DFT results

| formula | symmetry | case | functional | result | experimental value |
|---|---|---|---|---|---|
| sederholmite (NiSe) | - | - | MACE-MPA-0 (machine-learned potential) | single-crystal elastic constant C44 21.04 GPa; Poisson's ratio (Voigt–Reuss–Hill average) 0.408; longitudinal sound velocity vl (polycrystalline) 4.402 km s⁻¹; polycrystalline transverse sound velocity 1.735 km s⁻¹; elastic-constant Debye temperature TD 234.3 K | - |
| Au | Fm-3m | - | vdW-DF2 | single-crystal elastic constant C44 25.59 GPa; Poisson's ratio (Voigt–Reuss–Hill average) 0.445; longitudinal sound velocity vl (polycrystalline) 2.827 km s⁻¹; polycrystalline transverse sound velocity 0.890 km s⁻¹; elastic-constant Debye temperature TD 111.4 K | C44 = 41.5 GPa (single crystal), Poisson's ratio = 0.42 (fcc, as drawn), longitudinal speed of sound = 3.291 km/s (298 K, quasi-isotropic), transverse speed of sound = 1.2 km/s (approximate), Debye temperature = 165 K (fcc) |
| ZnAl2Se4 | I-4 | - | PET-OMAD-S (machine-learned potential) | single-crystal elastic constant C44 37.47 GPa; Poisson's ratio (Voigt–Reuss–Hill average) 0.233; longitudinal sound velocity vl (polycrystalline) 4.185 km s⁻¹; polycrystalline transverse sound velocity 2.469 km s⁻¹; elastic-constant Debye temperature TD 284.2 K | - |
| CaMg2Bi2 | P-3m1 | external pressure of 2 GPa | PET-OMAD-S (machine-learned potential) | single-crystal elastic constant C44 30.60 GPa; Poisson's ratio (Voigt–Reuss–Hill average) 0.255; longitudinal sound velocity vl (polycrystalline) 3.688 km s⁻¹; polycrystalline transverse sound velocity 2.115 km s⁻¹; elastic-constant Debye temperature TD 230.3 K | - |
| Pt2CuAg | P4/mmm | - | MACE-MPA-0 (machine-learned potential) | single-crystal elastic constant C44 64.09 GPa; Poisson's ratio (Voigt–Reuss–Hill average) 0.354; longitudinal sound velocity vl (polycrystalline) 3.801 km s⁻¹; polycrystalline transverse sound velocity 1.807 km s⁻¹; elastic-constant Debye temperature TD 244.0 K | - |
| CaCd2P2 | P-3m1 | - | PET-OMAD-S (machine-learned potential) | single-crystal elastic constant C44 31.41 GPa; Poisson's ratio (Voigt–Reuss–Hill average) 0.262; longitudinal sound velocity vl (polycrystalline) 4.637 km s⁻¹; polycrystalline transverse sound velocity 2.634 km s⁻¹; elastic-constant Debye temperature TD 312.8 K | - |
| InGa2AlAs4 | I-42m | - | PET-OMAD-S (machine-learned potential) | single-crystal elastic constant C44 42.35 GPa; Poisson's ratio (Voigt–Reuss–Hill average) 0.278; empirical-model Hv 4.816 GPa; longitudinal sound velocity vl (polycrystalline) 4.548 km s⁻¹; polycrystalline transverse sound velocity 2.523 km s⁻¹; elastic-constant Debye temperature TD 289.8 K | - |
| Zr2TaC3 | I4/mmm | - | PET-OMAD-S (machine-learned potential) | single-crystal elastic constant C44 125.2 GPa; Poisson's ratio (Voigt–Reuss–Hill average) 0.223; longitudinal sound velocity vl (polycrystalline) 6.976 km s⁻¹; polycrystalline transverse sound velocity 4.163 km s⁻¹; elastic-constant Debye temperature TD 598.8 K | - |
| tetragonal LaVO4 | I4_1/amd | - | PET-OMAD-S (machine-learned potential) | single-crystal elastic constant C44 20.09 GPa; maximum phonon frequency at Γ (simulation cell) 842.2 cm^-1; Poisson's ratio (Voigt–Reuss–Hill average) 0.286; longitudinal sound velocity vl (polycrystalline) 4.696 km s⁻¹; polycrystalline transverse sound velocity 2.571 km s⁻¹; elastic-constant Debye temperature TD 342.6 K | - |
| ilmenite MgSnO3 | - | - | PET-OMAD-S (machine-learned potential) | single-crystal elastic constant C44 70.87 GPa; Poisson's ratio (Voigt–Reuss–Hill average) 0.281; longitudinal sound velocity vl (polycrystalline) 6.685 km s⁻¹; polycrystalline transverse sound velocity 3.691 km s⁻¹; elastic-constant Debye temperature TD 544.9 K | - |
| zinc-blende InP | F-43m | at 6 GPa | DFT (LDA) | single-crystal elastic constant C44 45.07 GPa; Poisson's ratio (Voigt–Reuss–Hill average) 0.349; longitudinal sound velocity vl (polycrystalline) 5.180 km s⁻¹; polycrystalline transverse sound velocity 2.494 km s⁻¹; elastic-constant Debye temperature TD 293.1 K | InP (F-43m) at ambient pressure: C44 = 45.6 GPa, Poisson's ratio = 0.292 (isotropic average of measured elastic constants), longitudinal speed of sound = 5.13 km/s, transverse speed of sound = 3.1 km/s; InP (zincblende, F-43m) at ambient pressure: Debye temperature = 321 K (0 K) |
| Li2CuPb | F-43m | - | DFT (LDA) | single-crystal elastic constant C44 54.86 GPa; Poisson's ratio (Voigt–Reuss–Hill average) 0.265; longitudinal sound velocity vl (polycrystalline) 3.697 km s⁻¹; polycrystalline transverse sound velocity 2.090 km s⁻¹; elastic-constant Debye temperature TD 277.1 K | - |
| In3AlSb4 | P-4m2 | - | PET-OMAD-S (machine-learned potential) | single-crystal elastic constant C44 28.55 GPa; Poisson's ratio (Voigt–Reuss–Hill average) 0.288; empirical-model Hv 3.211 GPa; longitudinal sound velocity vl (polycrystalline) 3.640 km s⁻¹; polycrystalline transverse sound velocity 1.988 km s⁻¹; elastic-constant Debye temperature TD 205.5 K | - |
| GaAl3Sb2As2 | P-4m2 | - | PET-OMat-S (machine-learned potential) | single-crystal elastic constant C44 42.06 GPa; Poisson's ratio (Voigt–Reuss–Hill average) 0.254; empirical-model Hv 4.945 GPa; longitudinal sound velocity vl (polycrystalline) 4.847 km s⁻¹; polycrystalline transverse sound velocity 2.782 km s⁻¹; elastic-constant Debye temperature TD 307.9 K | - |
| In2PN | P-4m2 | - | PET-OMAD-S (machine-learned potential) | single-crystal elastic constant C44 41.00 GPa; Poisson's ratio (Voigt–Reuss–Hill average) 0.311; empirical-model Hv 5.927 GPa; longitudinal sound velocity vl (polycrystalline) 5.019 km s⁻¹; polycrystalline transverse sound velocity 2.626 km s⁻¹; elastic-constant Debye temperature TD 322.1 K | - |
| NaNCO | R3m | - | DFT-PBEsol | single-crystal elastic constant C44 0.51 GPa | - |